First-principles data

vdW-DF predicts that trigonal TaWS3Se (No. 156) (remark: doubtful: it includes the strain energy of another functional's geometry) has a ΔH_f of -0.99 eV/atom.
DFT-PBE gives trigonal ordered AlSb0.75As0.25 (No. 156) (remark: without LO-TO splitting) a highest optical phonon frequency at Γ of 342 1/cm.
MACE-MPA-0 (machine-learned potential) predicts that cubic Pb2FeH6 (No. 225) has a lowest ω_opt(Γ) (< 0 if imaginary) of 36.83 1/cm.
HSE06@PBE predicts that monoclinic Ba2PbGeF12 (No. 12) (-1.5% uniaxial strain along [010]) has a theoretical direct gap E_g,dir of 5.527 eV.
DFT-PBEsol predicts that half-Heusler LuPtBi (F-43m) (remark: without LO-TO splitting) has a highest optical phonon frequency at Γ of 128 1/cm.
DFT-PBEsol predicts that CdZnSnGeO6 (R3) (+5.4% shear strain between [0001] and [1-100]) (remark: doubtful) has a directional harmonic mean hole mass ⟨1/m_h*⟩⁻¹ of 2.391 m_0.
GFN1-xTB (tight binding) gives InGa2P3 (P3m1) (-1% uniaxial strain along [0001]) an E_strain of 0.828 meV per atom and a uniaxial tensile stress (negative in compression) of -1.141 GPa.
PBEsol+D3(BJ) predicts that rhombohedral ordered AlAs0.5Sb0.5 (No. 160) has a directional harmonic mean hole mass ⟨1/m_h*⟩⁻¹ of 0.170 m_0.
PET-OMat-S (machine-learned potential) gives Al2PAs (R3m) (-0.5% uniaxial strain along [1-100]) a volume of 22.1 Å³/atom.
DFT-PBE predicts that Pt3Cu (Pmmm) has a lattice parameter a of 2.766 angstrom, a lattice parameter b of 3.916 angstrom, a unit-cell parameter c of 5.485 angstrom, a ρ of 18.14 g/cc, an avg. NN distance r_NN of 2.710 angstrom and a shortest Cu–neighbor distance in the first coordination shell of 2.742 angstrom.
DFT-PBEsol gives tetragonal LiNbO3 (No. 99) a volume of 12.4 Å³/atom. In the lab, LiNbO3 (R3c) shows a volume of 10.62 Å³/atom (300 K, diffraction).
DFT-PBEsol gives a sheet of VSe2 (on the lattice of NbSe2) an EA of 5.47 eV.
r2SCAN+rVV10 predicts that PbGeP2 (R3m) has a theoretical E_g of 0.27 eV.
PET-OMat-S (machine-learned potential) gives CrVO4-type PVO4 (No. 63) (-0.75% biaxial strain in the (001) plane) a volume of 11.2 Å³/atom. As measured, unstrained PVO4 (Cmcm) has a volume of 10.65 Å³/atom (diffraction).
GFN1-xTB (tight binding) predicts that TiSSe (P-3m1) (+1% uniaxial strain along [1-100]) (remark: doubtful: it relaxed to a cell whose proportions differ from the given one's by over 8%) has a volume of 18.3 Å³/atom.
PBE+U gives monoclinic InCr2SbO8 (No. 15) a magnetic moment of 0.33 μB/atom.
SevenNet-0+D3(BJ) (machine-learned potential) predicts that cubic Sr2PbZrO6 (No. 225) has a ΔH_f of -2.53 eV/atom.
DFT-PBE predicts that trigonal Hf2NbO6 (No. 164) (-3.6% uniaxial strain along [0001]) (remark: doubtful: the average over energy may be far from the value at the Fermi level itself, and can even change the other way) has an electronic density of states near the Fermi level (within about 0.2 eV) of 0.717 states/eV per atom.
DFT-PBEsol predicts that WCrO6 (P4cc) has a ΔH_f of -1.84 eV/atom.
CHGNet 0.3.0 (machine-learned potential) predicts that Fe3Se4 (C2/m) (-1.6% biaxial strain in the (010) plane) has a volume of 16.2 Å³/atom. In the lab, unstrained Fe3Se4 (C2/m) shows a volume of 17.70 Å³/atom (diffraction).
PBE+U gives FeZnTi2O6 (P1) a maximum site-projected spin moment of 3.730 μ_B.
PET-OMat-S (machine-learned potential) predicts that cubic ZnCo (No. 221) has a bulk modulus of 152 GPa.
DFT-PBEsol gives Cu2AgSn (Fm-3m) (+3% shear strain between [110] and [001]) an electronic density of states near the Fermi level (within about 0.2 eV) of 0.215 states/eV per atom, an average electron speed at the Fermi level of 12.35 10⁵ m/s, an E_strain of 2.640 meV per atom and a tangential stress of 1.847 GPa.
DFT (LDA) predicts that monoclinic InGaSb2N4 (No. 6) (on the lattice of InGaAl2N4) has an electronic density of states near the Fermi level (within about 0.2 eV) of 0.138 states/eV per atom.